Simulation summary

compound & space group & system & functional & remark & result & measured \\
\hline
InGa4Al3Se8 & P3m1 & neutral In on the Ga site (In_Ga) (site 1 of 4), 64 atoms per supercell & HSE06+D3 & - & theoretical largest eigenvalue gap in the neighborhood of the Fermi level 1.865 eV; theoretical occupied-unoccupied gap 1.865 eV & - \\
Y2MnS4 & I41/amd & Zr-for-Y substitution (Zr_Y), site fraction 1/8 & DFT (r2SCAN) & doubtful: the moment doesn't fit the electron count, so bands are partly filled on this k-mesh & theoretical largest eigenvalue gap in the neighborhood of the Fermi level 1.247 eV; theoretical occupied-unoccupied gap 0.000 eV & - \\
KBO2 & R-3c & Ge substituting for B, 1 in 12 & DD-r2SCANH & doubtful & theoretical largest eigenvalue gap in the neighborhood of the Fermi level 5.092 eV & - \\
beta-InSe & P63/mmc & neutral In vacancy (V_In), 32 atoms per supercell & HSE06+D3(BJ) & doubtful & theoretical largest eigenvalue gap in the neighborhood of the Fermi level 0.588 eV; total spin moment per cell 0.500 μB; maximum local spin moment 0.036 μB & undoped InSe (P63/mmc): band gap 1.28 eV \\
Cs2Ba3Cu2Sb2S10 & P-1 & - & hybrid DFT (HSE06) & - & theoretical largest eigenvalue gap in the neighborhood of the Fermi level 2.545 eV; theoretical occupied-unoccupied gap 2.545 eV & - \\
SrV2O5 & P21/m & neutral O vacancy (next to 1 V), 32-atom cell & DD-r2SCANH & - & theoretical largest eigenvalue gap in the neighborhood of the Fermi level 2.124 eV; theoretical occupied-unoccupied gap 2.124 eV; total spin moment per cell 2 μB; maximum local spin moment 1.922 μB & - \\
MgCdTe2 & R3m & - & hybrid DFT (HSE06) & - & theoretical largest eigenvalue gap in the neighborhood of the Fermi level 2.097 eV; theoretical occupied-unoccupied gap 2.097 eV & - \\
CuBC4N4 & P-43m & Co-for-Cu substitution (Co_Cu), site fraction 1/4 & ωB97X & - & theoretical largest eigenvalue gap in the neighborhood of the Fermi level 4.468 eV; theoretical occupied-unoccupied gap 0.000 eV; total spin moment per cell 2 μB; maximum local spin moment 2.107 μB & - \\
orthorhombic BeSiN2 & Pna21 & Mo-for-Si substitution (Mo_Si), site fraction 1/8 & hybrid DFT (HSE06) & - & theoretical largest eigenvalue gap in the neighborhood of the Fermi level 2.591 eV; theoretical occupied-unoccupied gap 2.591 eV; total spin moment per cell 2 μB & - \\
CsGdMnSe3 & Cmcm & - & B3PW91 & not the ground state & theoretical largest eigenvalue gap in the neighborhood of the Fermi level 2.377 eV; theoretical occupied-unoccupied gap 2.377 eV; maximum local spin moment 6.885 μB & - \\
Cd2Zn5Te7 & P1 & Cu-for-Zn substitution (Cu_Zn) (site 2 of 5), site fraction 1/10 & hybrid DFT (HSE06) & - & theoretical largest eigenvalue gap in the neighborhood of the Fermi level 1.780 eV; theoretical occupied-unoccupied gap 0.000 eV & - \\
LaZnPO & R-3m & In-for-Zn substitution (In_Zn), site fraction 1/8 & DFT (PBEsol) & - & theoretical largest eigenvalue gap in the neighborhood of the Fermi level 0.893 eV; theoretical occupied-unoccupied gap 0.000 eV & undoped LaZnPO (phase not stated): optical gap 1.7 eV (direct allowed; weak absorption tail below 3 eV, assigned with bulk data and calculations, optical absorption) \\